HSE06 run on SnGe3Te4 (space group #8) finished: computed band-gap energy = 0.48 eV
PBE run on Al4SbAs2P (space group P-42m) finished: enthalpy of formation = -0.40 eV atom⁻¹
PBE+D3(BJ) run on (11-20) ZnSiCS surface (space group #160), film 9.9 angstroms in thickness finished: ionization energy = 4.88 eV
PBEsol run on Co6PdPtSi8 (space group #146) finished: density of states within about 0.4 eV of the Fermi energy = 0.351 states/eV per atom, E_mix (ref. Co3PtSi4 and Co3PdSi4, both R3) = -0.332 meV per atom
r2SCAN run on hexagonal Li3Sb (space group P63/mmc) finished: atomic volume = 19.9 Å^3/atom; vs experiment: volume 19.88 Å³/atom (diffraction)
r2SCAN run on HfZrTi4N6 (space group #12), neutral Ti vacancy (site 1 of 2), periodic cell with 24 atoms finished: average nearest-neighbor outward relaxation at the defect site = 0.090 Å, maximum change in position of a host atom = 0.103 Å
LDA run on Zr3S2Se4 (space group #164), neutral Zr vacancy (next to 6 Se), periodic cell with 36 atoms (remark: doubtful) finished: net μ_spin per cell = 0.220 μB, largest on-site spin moment = 0.044 μB
LDA run on (001) Ti3CN2 surface (space group #139), film 12.7 angstroms in thickness finished: density of states within about 0.2 eV of the Fermi energy = 0.364 states/eV per atom
GW (G0W0 from PBE) run on Sc2AlInN4 (space group Cmmm) finished: computed band-gap energy = 1.80 eV
LDA run on (010) HgP4 surface (space group #14), film 13.0 angstroms in thickness finished: ionization energy = 5.09 eV
r2SCAN+rVV10 run on (110) Ru2ZnGe surface (space group #123), film 6.3 angstroms in thickness (remark: doubtful: it includes the strain energy of another functional's geometry) finished: surface energy per unit area = 2.00 J/m2
SevenNet-l3i5+D3(BJ) (machine-learned potential) run on AlInO3 (space group #161) finished: atomic volume = 10.3 Å^3/atom
RPBE run on VW2N3 (space group #155) finished: density of states within about 0.4 eV of the Fermi energy = 0.508 states/eV per atom
PBE run on Al2PSb (space group #31) finished: density ρ = 3.420 g/cm^3, average distance from each atom to its closest neighbor = 2.455 Å, unit-cell edge length a = 4.142 Å, unit-cell parameter b = 8.322 Å, unit cell dimension c = 5.823 Å, mean bond length at the P site for 4-fold coordination = 2.423 Å
revTPSS run on (110) zinc-blende HfC surface, film 7.1 angstroms in thickness finished: ionization energy = 3.29 eV
LDA run on YScGa4N6 (space group #8), substitutional Zn on the Ga site (site 2 of 2), dopant: Zn, 12.5% finished: net μ_spin per cell = 0.923 μB, largest on-site spin moment = 0.260 μB
PBEsol+D3(BJ) run on Ga2SeS (space group #187) finished: computed max. energy gap near EF = 0.983 eV, computed E_LUMO − E_HOMO = 0.983 eV
MACE-MPA-0 (machine-learned potential) run on Ag2CuSn (space group #31) finished: compression modulus = 74 GPa
PBE0@PBE run on HfSSe (space group #156) finished: computed band-gap energy = 1.99 eV
PBE run on (11-20) Cr3TaCN3 surface (space group #156), film 4.1 angstroms in thickness (remark: doubtful) finished: workfunction = 3.91 eV
PBE run on SnSi3 (space group #146), neutral Sn vacancy (site 3 of 3), in the silicon-rich limit, using a cell of 24 atoms finished: formation energy = 2.89 eV
PBEsol run on Sn (space group P63/mmc) finished: density of states within about 0.4 eV of the Fermi energy = 0.100 states/eV per atom
PBEsol run on rhombohedral BiAlO3 (space group #161) finished: enthalpy of formation = -2.16 eV atom⁻¹
PBEsol run on Sn3Si7 (space group #119) finished: density of states within about 0.4 eV of the Fermi energy = 0.154 states/eV per atom
rev-vdW-DF2 run on MoZrS4 (space group P-6m2), Bi substituting for S (next to 3 Mo), 1 in 16 finished: density of states within about 0.4 eV of the Fermi energy = 0.365 states/eV per atom
r2SCAN run on half-Heusler ZrCoSb (space group F-43m), Te substituting for Sb, 1 in 8 (remark: doubtful) finished: net μ_spin per cell = 0.330 μB, largest on-site spin moment = 0.050 μB
PBEsol run on Pt7PdGeSi7 (space group Pm), neutral Si vacancy (site 4 of 7), 32-atom cell finished: average nearest-neighbor outward relaxation at the defect site = 0.005 Å, maximum change in position of a host atom = 0.107 Å
r2SCAN run on SnSi3O8 (space group #71), neutral O vacancy (site 2 of 3), supercell size: 48 atoms, reference: pure elements finished: formation energy = 6.76 eV
PBE run on Sn9Pb3O16 (space group #21) finished: hole effective mass (harmonic mean over directions) = 0.862 m0
PBEsol run on (001) β-Co surface, film 10.4 angstroms in thickness finished: density of states within about 0.2 eV of the Fermi energy = 1.142 states/eV per atom, spin polarization ratio near the Fermi energy = -73.89 %, largest on-site spin moment = 1.803 μB
rev-vdW-DF2 run on (0001) TaGe2 surface (space group #180), film 13.5 angstroms in thickness (remark: doubtful: it includes the strain energy of another functional's geometry) finished: surface energy per unit area = 1.93 J/m2
r2SCAN+D3(BJ) run on Sr2ZrTiO6 (space group #87) finished: computed minimum vertical band gap = 3.203 eV